crystal & symmetry & lab value & functional & result \\
\hline
tetragonal SrAgZnGa$_{2}$ & I$\bar{4}$m2, tetragonal & - & r2SCAN & D$_{calc}$ 6.320 g/cm3; mean NN distance 2.750 Å; cell parameter a 4.447 Å; unit-cell edge length c 10.64 Å; average Ag-site bond length (4 nearest neighbors) 2.616 Å \\
Ag3PSe4 & P-43m & - & r2SCAN & D$_{calc}$ 5.509 g/cm3; mean NN distance 2.398 Å; cell parameter a 5.868 Å; average P-site bond length (4 nearest neighbors) 2.243 Å \\
tetragonal PbCd$_{4}$SeTe$_{4}$ & I4/mmm, tetragonal & - & r2SCAN & D$_{calc}$ 7.299 g/cm3; mean NN distance 2.989 Å; cell parameter a 4.306 Å; unit-cell edge length c 30.59 Å; average Cd-site bond length (6 nearest neighbors) 3.044 Å \\
rhombohedral CsRhF$_{6}$ & R$\bar{3}$, rhombohedral & a = 7.81 Å (powder XRD) & r2SCAN & D$_{calc}$ 4.170 g/cm3; mean NN distance 2.023 Å; cell parameter a 7.812 Å; unit-cell edge length c 7.907 Å; average Cs-site bond length (12 nearest neighbors) 3.182 Å \\
hexagonal Ti$_{5}$AlC$_{2}$ & P$\bar{6}$m2, hexagonal & - & r2SCAN & D$_{calc}$ 4.297 g/cm3; mean NN distance 2.307 Å; cell parameter a 3.034 Å; unit-cell edge length c 14.07 Å; average first-shell bond length around the Ti site 2.553 Å \\
cubic RuCu$_{2}$Al & F$\bar{4}$3m, cubic & - & r2SCAN & D$_{calc}$ 8.439 g/cm3; mean NN distance 2.536 Å; cell parameter a 5.856 Å; average Ru-site bond length (8 nearest neighbors) 2.536 Å \\
tetragonal HfSiO$_{4}$ & I4$_{1}$md, tetragonal & HfSiO4 (phase not stated): density = 6.97 g/cm³ & PBEsol & D$_{calc}$ 7.395 g/cm3; mean NN distance 1.808 Å; cell parameter a 6.381 Å; unit-cell edge length c 5.968 Å; average distance d$_{avg}$ from Si to the 6 nearest atoms 1.843 Å; average distance d$_{avg}$ from Hf to the 6 nearest atoms 2.050 Å \\
trigonal Ta$_{3}$VW$_{2}$C$_{3}$ & P3m1, trigonal & - & r2SCAN & D$_{calc}$ 14.30 g/cm3; mean NN distance 2.134 Å; cell parameter a 3.064 Å; unit-cell edge length c 14.25 Å; average V-site bond length (3 nearest neighbors) 2.064 Å \\
cubic Hf$_{3}$MoN & Pm$\bar{3}$m, cubic & - & r2SCAN & D$_{calc}$ 12.59 g/cm3; mean NN distance 2.382 Å; cell parameter a 4.400 Å; average Mo-site bond length (12 nearest neighbors) 3.111 Å \\
wurtzite CdO & P63mc & CdO (Fm-3m): density = 8.15 g/cm³ (293 K, crystalline) & r2SCAN & D$_{calc}$ 6.473 g/cm3; mean NN distance 2.200 Å; cell parameter a 3.666 Å; unit-cell edge length c 5.660 Å; minimum Cd–neighbor distance d$_{min}$ 2.200 Å \\
tetragonal SrScSb & P4/nmm, tetragonal & - & PBEsol & D$_{calc}$ 4.837 g/cm3; mean NN distance 3.122 Å; cell parameter a 4.525 Å; unit-cell edge length c 8.530 Å; average Sb-site bond length (4 nearest neighbors) 3.014 Å \\
Heusler TiRu$_{2}$Al & - & - & PBEsol & D$_{calc}$ 8.409 g/cm3; mean NN distance 2.609 Å; cell parameter a 6.026 Å; average Ru-site bond length (8 nearest neighbors) 2.609 Å \\
hexagonal Fe$_{3}$GaSi$_{2}$ & P6/mmm, hexagonal & - & r2SCAN & D$_{calc}$ 6.021 g/cm3; mean NN distance 2.409 Å; cell parameter a 4.915 Å; unit-cell edge length c 3.868 Å; average Si-site bond length (9 nearest neighbors) 2.545 Å \\
hexagonal ScRuP & P$\bar{6}$2m, hexagonal & - & r2SCAN & D$_{calc}$ 6.579 g/cm3; mean NN distance 2.525 Å; cell parameter a 6.540 Å; unit-cell edge length c 3.619 Å; average Sc-site bond length (15 nearest neighbors) 2.982 Å \\
K2SiN2 & I4/mmm & - & r2SCAN & D$_{calc}$ 2.060 g/cm3; mean NN distance 2.081 Å; average distance d$_{avg}$ from Si to the 2 nearest atoms 1.604 Å \\
monoclinic NaNb$_{3}$O$_{8}$ & C2/c, monoclinic & - & HSE06 & D$_{calc}$ 4.871 g/cm3; mean NN distance 1.898 Å; cell parameter a 9.663 Å; lattice constant b 11.80 Å; unit-cell edge length c 5.142 Å; ∠(a, c) of the conventional cell 91.74 ° \\
tetragonal Ba$_{2}$MgO$_{2}$I$_{2}$ & I4/mmm, tetragonal & - & r2SCAN & D$_{calc}$ 5.197 g/cm3; mean NN distance 2.687 Å; cell parameter a 4.311 Å; unit-cell edge length c 20.10 Å; average O-site bond length (2 nearest neighbors) 2.156 Å \\
KRbTl2O2 & Cm & - & r2SCAN & D$_{calc}$ 6.330 g/cm3; mean NN distance 2.470 Å; cell parameter a 13.36 Å; lattice constant b 3.657 Å; unit-cell edge length c 6.337 Å; ∠(a, c) of the conventional cell 106.7 ° \\
ZrNbRuN3 & P6322 & - & r2SCAN & D$_{calc}$ 8.221 g/cm3; mean NN distance 2.229 Å; cell parameter a 5.175 Å; unit-cell edge length c 5.699 Å; average Ru-site bond length (6 nearest neighbors) 2.272 Å \\
orthorhombic K$_{5}$H$_{4}$Br & Immm, orthorhombic & - & r2SCAN & D$_{calc}$ 1.765 g/cm3; mean NN distance 2.847 Å; cell parameter a 4.127 Å; lattice constant b 6.111 Å; unit-cell edge length c 20.85 Å; average Br-site bond length (6 nearest neighbors) 3.152 Å \\
ScZr3Ga2 & P-4m2 & - & r2SCAN & D$_{calc}$ 6.153 g/cm3; mean NN distance 2.827 Å; cell parameter a 4.036 Å; unit-cell edge length c 7.589 Å; average Ga-site bond length (9 nearest neighbors) 2.900 Å \\
TaAu3 & P-6m2 & - & r2SCAN & D$_{calc}$ 18.16 g/cm3; mean NN distance 2.866 Å; cell parameter a 2.942 Å; unit-cell edge length c 9.417 Å; minimum Au–neighbor distance d$_{min}$ 2.840 Å \\
tetragonal Y$_{2}$SnAlC & P4/mmm, tetragonal & - & r2SCAN & D$_{calc}$ 5.487 g/cm3; mean NN distance 2.454 Å; cell parameter a 5.017 Å; unit-cell edge length c 4.034 Å; average Sn-site bond length (22 nearest neighbors) 3.666 Å \\
orthorhombic RbKInF$_{5}$ & Pmmm, orthorhombic & - & r2SCAN & D$_{calc}$ 3.438 g/cm3; mean NN distance 2.299 Å; cell parameter a 4.164 Å; lattice constant b 6.112 Å; unit-cell edge length c 6.346 Å; average In-site bond length (6 nearest neighbors) 2.059 Å \\